{"formula": "CrCdKBr₆", "sg": "No. 149", "case": "+1% biaxial strain in the (0001) plane", "xc": "HSE", "calculated energy band gap [eV]": 3.18}
{"formula": "InAsS₂", "sg": "No. 166", "xc": "r²SCAN", "calculated energy band gap [eV]": 0.00}
{"formula": "Bi2Se2Te", "sg": "R3m", "xc": "GW (G0W0 from PBE)", "calculated energy band gap [eV]": 0.70, "observed": "Bi2Se2Te (alloy, R-3m): band gap 0.25 eV (ARPES at 10-80 K)"}
{"formula": "C₂₀H₈Br₂Mn₂O₈S₂", "sg": "No. 2", "xc": "HSE", "calculated energy band gap [eV]": 3.12}
{"formula": "C₇H₁₀O₅", "sg": "No. 4", "case": "at 6 GPa", "xc": "MS-PBEl", "calculated energy band gap [eV]": 4.74}
{"formula": "TlBiSTe", "sg": "R3m", "case": "on the lattice of KBiSTe", "xc": "ωB97X", "calculated energy band gap [eV]": 4.71}
{"formula": "CsTlF2", "sg": "Amm2", "xc": "HSE", "calculated energy band gap [eV]": 4.33}
{"formula": "1T-PtSe₂", "case": "+1% uniaxial strain along [11-20]", "xc": "LDA", "calculated energy band gap [eV]": 0.00, "observed": "PtSe2 (1T, P-3m1): band gap 0.62 eV (film, bilayer, scanning tunneling spectroscopy)"}
{"formula": "In₄PtNi₃Sr₄", "sg": "No. 6", "xc": "LDA", "calculated energy band gap [eV]": 0.00}
{"formula": "RhAuS₂", "sg": "No. 13", "xc": "HSE", "calculated energy band gap [eV]": 1.02}
{"formula": "Ta₂Li₂SeTe₃", "sg": "No. 156", "xc": "r²SCAN0", "calculated energy band gap [eV]": 1.67}
{"formula": "C₂H₃AuClN", "sg": "No. 11", "xc": "HSE06+D3(BJ)", "calculated energy band gap [eV]": 4.38}